Simulation summary

Task: estimate the r2SCAN+SOC result for ZnAuLaCa (F-43m, #216).
Answer: average volume per atom 25 Å^3/atom

Q: What does r2SCAN give for RuOs3Ti4Hf8 (I4/mmm, #139)?
A: The average volume per atom is 18 Å^3/atom.

Task: estimate the SevenNet-l3i5 (machine-learned potential) result for Al6NiTa (C2, #5) (remark: doubtful: it relaxed to a cell whose proportions differ from the given one's by over 8%).
Answer: average volume per atom 15 Å^3/atom

Q: What does PBEsol give for Bi2In2Zr5Hf3 (Imm2, #44)?
A: The average volume per atom is 22 Å^3/atom.

Task: estimate the PBEsol result for Zn2Rh2Mg (P4/mbm, #127).
Answer: average volume per atom 14 Å^3/atom

Q: What does r2SCAN+D4 give for Cs4La4Se3STe4 (R3m, #160)?
A: The average volume per atom is 39 Å^3/atom.

Task: estimate the PBEsol result for CuCo2Sc4 (R-3m, #166).
Answer: average volume per atom 17 Å^3/atom

Task: estimate the PBEsol result for Ca2RbCl5 (Immm, #71).
Answer: average volume per atom 26 Å^3/atom

Task: estimate the PET-OMat-S (machine-learned potential) result for CuPd8 (I4/mmm, #139).
Answer: average volume per atom 15 Å^3/atom

Q: What does PBEsol give for WPtAg (P4/nmm)?
A: The average volume per atom is 16 Å^3/atom.

Task: estimate the r2SCAN result for Ti5Si (R32).
Answer: average volume per atom 16 Å^3/atom

Q: What does HSE06 give for Ga2Se2Te (I41md)?
A: The average volume per atom is 29 Å^3/atom.
When it is measured, the volume is 28.26 Å³/atom (diffraction).

Q: What does MACE-MPA-0 (machine-learned potential) give for Cu6Pt (R-3, #148)?
A: The average volume per atom is 13 Å^3/atom.

Q: What does PBEsol give for MnReTa2 (Pmma, #51)?
A: The average volume per atom is 15 Å^3/atom.

Task: estimate the PBEsol result for Al8Ga4PtPdY2 (I4/mmm, #139).
Answer: average volume per atom 18 Å^3/atom

Task: estimate the r2SCAN result for Pd2GdSi2 (Fmmm, #69).
Answer: average volume per atom 17 Å^3/atom

Task: estimate the PBEsol result for Tl2NbF4 (Fmmm, #69).
Answer: average volume per atom 24 Å^3/atom

Q: What does r2SCAN+rVV10 give for Au2PdHf (Pmmn, #59)?
A: The average volume per atom is 17 Å^3/atom.

Task: estimate the HSE06 result for KNaPdS2 (Cmc21).
Answer: average volume per atom 23 Å^3/atom

Task: estimate the PET-MAD-S 1.6 (machine-learned potential) result for Au5Sc (C2/m, #12).
Answer: average volume per atom 18 Å^3/atom

Q: What does PET-MAD-S 1.6 (machine-learned potential) give for Ag3Au2Pd2 (C2/m, #12)?
A: The average volume per atom is 17 Å^3/atom.

Q: What does r2SCAN give for Ni4Co2La3 (C2/m, #12)?
A: The average volume per atom is 19 Å^3/atom.

Q: What does PET-OMat-S (machine-learned potential) give for Ga2In2NAs3 (Pmm2, #25)?
A: The average volume per atom is 23 Å^3/atom.

Task: estimate the r2SCAN result for Ir7Co5 (Cmmm, #65).
Answer: average volume per atom 13 Å^3/atom